* diiron carbide (Fe2C) (Pbcm, no. 57), (010) facet, t_film = 4.9 Å: PBEsol computed band gap 0.00 eV
* MgCuInTe3 (Cm, no. 8), (010) facet, t_film = 8.9 Å: HSE03 computed band gap 1.89 eV
* Sr2MnTeO6 (I4/m, no. 87), (100) facet, t_film = 8.4 Å: HISS (remark: not the ground state; doubtful: the run may have ended in a false, metastable or unconverged electronic or spin state) computed band gap 0.00 eV
* lithium zirconate (Li2ZrO3) (Cmmm, no. 65), (100) facet, t_film = 6.3 Å: HSE06 computed band gap 3.36 eV [expt.: bulk Li2ZrO3 (C2/c): smallest direct gap 5.5 eV (powder, UV-vis diffuse reflectance)]